First-principles data

AFQMC run on wurtzite GaAs in P63mc finished: energy of cohesion = 3.390 eV atom⁻¹; vs observed: GaAs (zincblende, F-43m): cohesive energy 3.3 eV per atom
r²SCAN run on MoWSiGe3 in Cm, 2 + 2 superlattice finished: bulk modulus B = 193 GPa
HSE run on AgPtB in P-6m2, 2 + 2 superlattice finished: theoretical band gap Eg = 0.00 eV
MACE-MPA-0+D3(BJ) (machine-learned potential) run on RbHSO3 in P-1 finished: volume per atom = 15.4 Å3/atom
GGA-PBEsol run on In6AuAgLa2 in #99, 1/1 superlattice finished: volume per atom = 24.8 Å3/atom
GGA-PBEsol run on NiSiGe in #123, 2/2 superlattice finished: Debye temperature from elastic constants = 360.1 K
r2SCAN+D3(BJ) run on rock-salt cadmium monoxide finished: crystallographic density Dx = 8.181 g/cm³, average nearest-neighbor distance ⟨dNN⟩ = 2.353 Å, lattice constant a = 4.706 Å, mean bond length at the Cd site for 2-fold coordination = 2.353 Å; vs observed: density 8.1 g/cm³ (298 K), a = 4.7 Å
SevenNet-0+D3(BJ) (machine-learned potential) run on Ga2AlInSe2S2 in P3m1, 1 + 1 superlattice finished: bulk modulus B = 27 GPa
GGA-PBEsol run on Al3Ni2CoPt2 in #160 finished: formation energy from the elements = -0.60 eV atom⁻¹
PET-MAD-S 1.6 (machine-learned potential) run on ZnMgBa2N in #123 finished: volume per atom = 27.6 Å3/atom
HSE run on GePbC in #109 (remark: doubtful: the cell's symmetry or starting geometry may have kept it from a lower structure) finished: formation energy from the elements = 1.04 eV atom⁻¹
optB88-vdW+U+SOC run on VGd2AsO8 in #51, 2/2 superlattice (remark: doubtful) finished: electron effective mass = 3.05 m₀
GGA-PBEsol run on Pd2Mo in #139 finished: volume per atom = 14.6 Å3/atom
r²SCAN run on DyAsO4 in I41/amd finished: formation energy from the elements = -2.55 eV atom⁻¹
DFT-LDA run on LiBSe2 in #122 finished: median energy of optical transitions = 5.833 eV
BEEF-vdW run on Ga4Se4TeS in #44, 1/1 superlattice finished: theoretical band gap Eg = 1.76 eV
GGA-PBEsol run on ZrTiMn2Co2 in Imm2, 1 + 1 superlattice finished: Poisson's ratio (Hill) = 0.326, longitudinal sound speed in the polycrystalline material = 6.203 km s⁻¹, polycrystalline transverse sound velocity = 3.155 km s⁻¹, Debye temperature from elastic constants = 450.2 K
PET-OMat-S (machine-learned potential) run on SrNa2SeS in #164, 2/2 superlattice finished: VRH shear modulus G = 20.16 GPa, VRH-averaged elastic modulus E = 50.27 GPa, elastic stiffness constant C11 = 59.36 GPa, elastic stiffness constant C12 = 21.46 GPa, elastic stiffness constant C13 = 21.14 GPa, elastic stiffness constant C33 = 52.12 GPa
HSE run on GaNiPdHf in #216 finished: theoretical band gap Eg = 0.00 eV
GGA-PBEsol run on SnIr2Ge in #187, 1/1 superlattice finished: spectral reflectance at 589 nm = 62.20 %, refractive index n (λ = 589 nm) = 2.023, k at 589 nm = 3.502, refractive index n (λ = 193 nm) = 1.707, k at 193 nm = 2.652
HSEsol run on 1T-vanadium(IV) telluride finished: total magnetic moment per atom = 0.52 μ_B/atom
GGA-PBEsol run on CoLaSr in #63 finished: density of electronic states g(E) within roughly 0.4 eV on either side of the Fermi level = 1.307 states/eV per atom
PET-OMat-S (machine-learned potential) run on In2TeSe in #160 finished: VRH shear modulus G = 13.65 GPa, VRH-averaged elastic modulus E = 36.26 GPa, elastic stiffness constant C11 = 54.83 GPa, elastic stiffness constant C12 = 30.58 GPa, elastic stiffness constant C13 = 23.08 GPa, elastic stiffness constant C33 = 53.41 GPa
GGA-PBEsol run on CuCeSi in #194 finished: elastic stiffness constant C13 = 73.72 GPa, elastic stiffness constant C33 = 107.9 GPa, elastic stiffness constant C44 = 59.45 GPa, largest local magnetic moment (spin contribution) = 0.598 Bohr magnetons, Poisson's ratio (Hill) = 0.269, longitudinal sound speed in the polycrystalline material = 4.961 km s⁻¹; vs observed: ordered moment 1.25 μB (polycrystal, for Ce, 2.5 K, neutron powder diffraction)